LiAs₃O₈ in C2/m, +1.5% equibiaxial strain in (001) | DFT (PBEsol) | atomic volume 12.2 Å³ per atom
La3Rh2NiSn3 in P-62m | hybrid DFT (HSE06) | elastic stiffness c33 160.0 GPa | elastic stiffness c44 51.49 GPa | Poisson's ratio from the Hill-averaged bulk and shear moduli 0.304 | longitudinal wave velocity of the polycrystalline aggregate 4.268 km/s | speed of sound (shear waves, polycrystal) 2.266 km/s | θD from elastic constants 267.3 K
Y4Ge2SeS in R3m | DFT (r2SCAN) | N(E) within ~0.4 eV of EF 0.279 states/eV per atom
C₄Cl₃CoO₄Pb in R3, using the C₄Cl₃CoO₄Ge cell parameters | rVV10 | electron effective mass 1.77 mₑ
Ag₂CuPO₄ in P1, under uniaxial strain of +1.6% in the [001] direction | ωB97X | calculated min. direct gap 7.258 eV
VMnNi₂ in I4/mmm | MACE-MPA-0 (machine-learned potential) | bulk modulus B 168 GPa
Ag2Cu3CoSn2 in Pm, at 2 GPa | MS1 | N(E) within ~0.2 eV of EF 0.465 states/eV per atom
HfVPt₂Se₈ in P2/m, (100)-layered antiferromagnetic order | r²SCAN+D3(BJ) | atomic volume 22.1 Å³ per atom
FeSi2 in Cmce, -2% biaxial strain in the (010) plane | hybrid DFT (HSE06) | calculated min. direct gap 1.819 eV | directionally averaged hole effective mass (harmonic mean) 0.283 mₑ | elastic strain energy 13.38 meV/atom | mean in-plane normal stress in the tension-positive convention -9.231 GPa [expt.: unstrained FeSi2 (Cmce): hole mass 0.9 m_e (multi-band fit to Udono's measured conductivity); unstrained FeSi2 (β, Cmce): smallest direct gap 0.85 eV]
Ir₈Ni₃ in C2/m, under uniaxial strain of +0.75% in the [001] direction | DFT (r2SCAN) | calculated E_gap 0.00 eV
ZrMoSn₂S₈ in C2/m, under uniaxial strain of -2.4% in the [100] direction | PET-MAD-S 1.6 (machine-learned potential) | atomic volume 23.0 Å³ per atom
YIn₃AlN₅ in Imm2 | DFT (r2SCAN) | bulk modulus B 144 GPa